Simulation summary

Task: estimate the PBEsol result for rock-salt SrO (Fm-3m) (-1.6% biaxial strain in the (001) plane).
Answer: theoretical direct gap Eg,dir 3.128 eV
Experimentally, SrO (Fm-3m) has a smallest direct gap of 5.79 eV (at X, at an unstated temperature, by optical measurements, on a single crystal).

Q: What does TASK give for Al2Na2SSe3 (C2)?
A: The mh* (harmonic average over directions) is 1.538 m_e.

Task: estimate the PET-OMat-S (machine-learned potential) result for AuCoIn4 (P4/mmm) (remark: without LO-TO splitting).
Answer: maximum zone-center phonon frequency (no LO-TO splitting) 182 1/cm

Task: estimate the PBEsol result for CaCsH6Ir (F-43m) (remark: doubtful: two programs disagree under PBEsol).
Answer: mh* (harmonic average over directions) 7.629 m_e and elastic modulus C44 -84.62 GPa

Q: What does WC give for K2LiSb (R3m)?
A: The heat of formation is -0.45 eV per atom.

Q: What does HSE06 give for Y6Co4NiPd (I4/mmm) (-2.4% uniaxial strain along [100])?
A: The average volume per atom is 20.3 Å3/atom.

Q: What does r2SCAN-L give for NiRh5 (P4/mmm) ([001] axis strained uniaxially by -1%)?
A: The density of electronic states g(E) within roughly 0.2 eV on either side of the Fermi level is 1.475 states/eV per atom, the ΔE vs. the undeformed cell is 0.890 meV atom⁻¹ and the stress along the uniaxial loading direction (positive for tension) is -2.370 GPa.

Q: What does HSE12 give for GeO4Ti (Cc)?
A: The theoretical direct gap Eg,dir is 6.899 eV.

Q: What does DD-r2SCANH give for F6GeHg (R-3)?
A: The theoretical direct gap Eg,dir is 7.736 eV.

Task: estimate the BEEF-vdW result for berndtite (tin disulfide) (P-3m1) (ε_biax = -1.6% in the (10-10) plane) (remark: without LO-TO splitting).
Answer: maximum zone-center phonon frequency (no LO-TO splitting) 333 1/cm
When unstrained SnS2 (P-3m1) is measured, the highest zone-centre phonon is 339 cm⁻¹ (single crystal, room-temperature far-infrared reflectivity).

Q: What does r2SCAN give for CGaOY (R-3m)?
A: The average volume per atom is 13.6 Å3/atom.

Task: estimate the PBEsol result for Al4FeMn3 (P4/mmm).
Answer: heat of formation -0.26 eV per atom

Q: What does PBEsol+SOC give for GeMoTi (Pmm2)?
A: The density of electronic states g(E) within roughly 0.2 eV on either side of the Fermi level is 0.562 states/eV per atom.

Q: What does r2SCAN give for AgAuCu2Sn2 (I4mm) (applied [110]–[001] shear of +3.6%)?
A: The density of electronic states g(E) within roughly 0.2 eV on either side of the Fermi level is 0.298 states/eV per atom, the ΔE vs. the undeformed cell is 1.449 meV atom⁻¹ and the stress in shear is 0.660 GPa.

Task: estimate the HSE06+D3 result for At4Ba4Cl3F (I-42m) (remark: without LO-TO splitting).
Answer: maximum zone-center phonon frequency (no LO-TO splitting) 202 1/cm

Task: estimate the PBEsol result for AlIn5P4Sb2 (P3m1) ([1-100] axis strained uniaxially by -1.5%).
Answer: average volume per atom 27.2 Å3/atom

Q: What does PET-OMat-S (machine-learned potential) give for AgPdRhZr (Pmmm)?
A: The bulk modulus K is 161 GPa.

Q: What does PBEsol give for KRbSSe (P3m1)?
A: The me* is 0.36 m_e.

Q: What does PET-OMAD-S+D3(BJ) (machine-learned potential) give for ordered AlP0.5Sb0.5 (R3m) (ε_biax = -3% in the (10-10) plane)?
A: The ΔE vs. the undeformed cell is 16.06 meV atom⁻¹ and the avg. in-plane stress (+ = tension) is -3.659 GPa.

Task: estimate the HSE06 result for 3R-silver gallium oxide (+3% [1-100] uniaxial strain, lateral dimensions fixed).
Answer: theoretical bandgap energy 1.97 eV
In experiments on unstrained AgGaO2 (3-layer polytype, R-3m), the band gap is 2.5 eV (powder, diffuse reflectance).

Q: What does PBEsol give for AlPtTa (I4mm)?
A: The average volume per atom is 15.3 Å3/atom.

Task: estimate the PBEsol result for Hf3Mo2N6Zr (P-6m2).
Answer: heat of formation -1.27 eV per atom

Task: estimate the BLYP result for GeNb4V (Amm2) (remark: doubtful: it includes the strain energy of another functional's geometry).
Answer: mixing energy relative to V5Ge and Nb5Ge in the Cmmm structure 27.40 meV atom⁻¹

Task: estimate the r2SCAN+SOC result for Ir3Mg (Cmmm) (on the lattice of Ir3Zn).
Answer: density of electronic states g(E) within roughly 0.2 eV on either side of the Fermi level 0.731 states/eV per atom and Fermi-surface average of vF 4.650 10⁵ m/s